Simulation summary

| compound | symmetry | case | theory | remark | result | experimental value |
|---|---|---|---|---|---|---|
| ordered In0.5Ga0.5N | P3m1, no. 156 | -3% biaxial strain parallel to (11-20) | revPBE+D3(BJ) | - | mean electron effective mass 0.07 electron masses | - |
| K4GeCS6 | P-62m, no. 189 | - | DFT-PBE | doubtful | hole mass (harmonic mean over directions) 3.418 m_e | - |
| Na5AgTe3 | P-62m | - | DFT-PBEsol | - | mean electron effective mass 0.17 electron masses | - |
| Sc2InAl3N6 | Cm, no. 8 | - | DFT-PBEsol | - | formation energy -1.24 eV per atom | - |
| orthorhombic SiSe2 | Ibam | +3% biaxial strain in the (100) plane | GW (G0W0 from PBE) | - | theoretical band gap 3.25 eV | unstrained SiSe2 (phase not stated): band gap 2.4 eV |
| MoSTe | Cm, no. 8 | - | PET-OMat-S+D3(BJ) (machine-learned potential) | - | volume 21.2 Å³ per atom | - |
| Cs4SnS4 | P-43m, no. 215 | uniaxial strain ∥ [110]: -0.75% | DFT-PBE | - | volume 40.0 Å³ per atom | - |
| ordered Ga0.5Al0.5P0.5Sb0.5 | Pmm2, no. 25 | - | DFT-PBE | - | lowest optical phonon at the zone centre (negative if imaginary) 91.04 cm⁻¹ | - |
| Cs3Cl2Br | Immm, no. 71 | uniaxial strain ∥ [100]: -2.4% | DFT-PBEsol | - | energy relative to the unstrained cell 0.990 meV/atom; uniaxial stress, positive in tension -0.280 GPa | - |
| Na2Co5Si4O14 | P-1, no. 2 | - | PBE+U | - | largest spin moment on one atom 2.740 μB | - |
| germanium (Ge) | - | - | DFT-r2SCAN | - | theoretical band gap 0.31 eV | - |
| matlockite-type SrFCl | - | - | DFT-PBE | - | volume 20.5 Å³ per atom | volume 19.74 Å³/atom (diffraction) |
| TaMoS2Se2 | P-6m2, no. 187 | - | DFT (LDA) | - | volume 18.9 Å³ per atom | - |
| β-quartz germanium dioxide | - | - | DFT-PBE | doubtful: it includes the strain energy of another functional's geometry | formation energy -1.54 eV per atom | GeO2 (phase not stated): formation enthalpy -580 kJ/mol (298 K) |
| TaNb6P7 | R-3m, no. 166 | - | PET-MAD-S 1.6 (machine-learned potential) | - | volume 16.5 Å³ per atom | - |
| hemimorphite (H2Zn2SiO5) | - | - | DFT-PBEsol | - | mean electron effective mass 0.40 electron masses | - |
| ordered AlAs0.875Sb0.125 | Pm, no. 6 | +1% biaxial strain parallel to (001) | DFT-PBEsol | doubtful | static dielectric constant 12.0 | - |
| PbLaScO4 | I4mm, no. 107 | uniaxial strain ∥ [001]: -1.5% | DFT-PBEsol | doubtful | hole mass (harmonic mean over directions) 0.887 m_e | - |
| ScSbSe2Te | R3m, no. 160 | uniaxial strain ∥ [1-100]: +2.25% | DFT (LDA) | - | volume 25.9 Å³ per atom | - |
| ordered In0.25Ga0.75Se0.25S0.75 | P3m1, no. 156 | - | rSCAN | - | hole mass (harmonic mean over directions) 0.381 m_e | - |
| 3C-germanium carbide | - | - | r2SCAN+rVV10 | - | volume 11.8 Å³ per atom | - |
| Mn3Co3GaSn | P4mm, no. 99 | - | SevenNet-l3i5 (machine-learned potential) | - | volume 12.5 Å³ per atom | - |
| In3PAsSb | P3m1, no. 156 | - | DFT-PBEsol | - | lattice constant a 4.355 Å; lattice constant c 10.71 Å; density 5.402 g/cm³; mean distance to the nearest neighbour 2.626 Å | - |
| ordered GeS0.4Se0.6 | C2/m, no. 12 | under 1 GPa | DFT-PBE | - | volume 21.4 Å³ per atom | - |
| KPdF3 | Pm-3m, no. 221 | - | HSEsol | - | theoretical band gap 0.00 eV | - |
| magnesium tin nitride (MgSnN2) | R3m, no. 160 | - | PET-OMAD-S+D3(BJ) (machine-learned potential) | - | volume 13.7 Å³ per atom | - |
| tungsten (W) | - | - | DFT-PBE | - | volume 16.1 Å³ per atom | volume 15.85 Å³/atom (298 K, diffraction) |
| NaBrF | I4/mmm, no. 139 | - | DFT (LDA) | - | mean electron effective mass 0.59 electron masses | - |
| ordered Zr0.5Ti0.5Si | Pmn21, no. 31 | +1.2% biaxial strain parallel to (001) | DFT-PBE | - | density of states within about 0.2 eV of the Fermi level 0.301 states/eV per atom; energy relative to the unstrained cell 3.836 meV/atom; mean in-plane stress, positive in tension 3.514 GPa | - |
| ordered Ga0.75Al0.25N | Pm, no. 6 | +2.4% strain along the [010] axis, no transverse cell relaxation | vdW-DF-C09 | - | mean electron effective mass 0.20 electron masses | - |
| SnTi4C3Ge2 | P3m1, no. 156 | - | DFT-r2SCAN | - | density of states within about 0.2 eV of the Fermi level 0.456 states/eV per atom | - |
| IrPt2NiSi4 | Pm, no. 6 | under 16 GPa | DFT-PBEsol | - | theoretical band gap 0.00 eV | - |